compound  symmetry  system  method  remark  calculated Eg^dir [eV]  measured
tetragonal Al5P2AsN2  I-4m2  pressurized to 6 GPa  GGA-PBEsol  -  1.644  -
WMoSe3Te  P3m1  -  HSE06+D3(BJ)  -  1.353  -
chalcopyrite CuAlSe2  I-42d  (100) biaxial strain, ε = +1%  ωB97X  -  6.745  unstrained CuAlSe2 (chalcopyrite, I-42d): band gap 2.67 eV
rhombohedral ordered Cd0.75Zn0.25S0.25Te0.75  R3m  -  HSEsol  -  1.021  -
monoclinic SrSnN2O8  C2/m  -  GW (G0W0@r²SCAN)  -  5.418  -
8H-ZnS  -  biaxially strained by -3.6% in the (10-10) plane, cell otherwise fixed  DFT-LDA  -  2.112  unstrained ZnS (8H, P63mc): band gap 3.83 eV
trigonal CdHgZn4Te6  P3m1  -  r2SCAN meta-GGA  -  0.818  -
tetragonal ordered AlP0.25As0.5Sb0.25  P-42m  -  PBEsol+D3  -  0.548  -
PbZnSSe  P63mc  -  HSE06 hybrid DFT  -  2.114  -
trigonal BaMg2P2  P-3m1  -  HSE06 hybrid DFT  -  2.486  -
chalcopyrite CuAlTe2  -  -  DD-r²SCANH  -  2.267  band gap 2.06 eV
tetragonal CuGa3Sb2Se2  P-4m2  in the CuGa3As2Se2 lattice  HSE06 hybrid DFT  -  0.701  -
Sc4Te3SeS3  C2  -  vdW-DF-cx  -  0.883  -
tetragonal AgInGeSe4  I-4  uniaxially strained by +1.5% along [001]  DD-r²SCANH  -  2.116  -
cinnabar-phase CdTe  -  -  DD-RSH-CAM  -  1.055  CdTe (cubic, F-43m): band gap 1.44 eV (direct)
orthorhombic Ga6AsSb5  Pmm2  -  mBJ  -  0.691  -
TlAuI2  C2/m  -  DD-r²SCANH  -  3.523  -
B3N2As  I-4m2  -1.2% uniaxial strain along [001]  DSH  -  2.000  -
monoclinic YScIn2N4  C2/m  biaxially strained by +2.4% in the (001) plane, cell otherwise fixed  r2SCAN meta-GGA  -  2.236  -
tetragonal GaB2N2P  I-4m2  in the AlB2N2P lattice  GGA-PBEsol  -  0.813  -
tetragonal Al2GeTe  I-42d  -  r²SCAN+rVV10  -  1.300  -
trigonal SnHgS2  P3m1  uniaxially strained by +1% along [11-20]  HSE06 hybrid DFT  doubtful: two programs disagree under PBEsol  1.031  -
orthorhombic PdF4  Fdd2  -  HSE06 hybrid DFT  doubtful  3.086  -
tungstenite (WS2)  P63/mmc  uniaxially strained by +1.5% along [11-20]  r²SCAN+rVV10  -  1.827  WS2 (P63/mmc): smallest direct gap 1.97 eV (roughly, as the A exciton's energy, at an unstated temperature, by spectroscopic ellipsometry, on exfoliated multilayer flakes)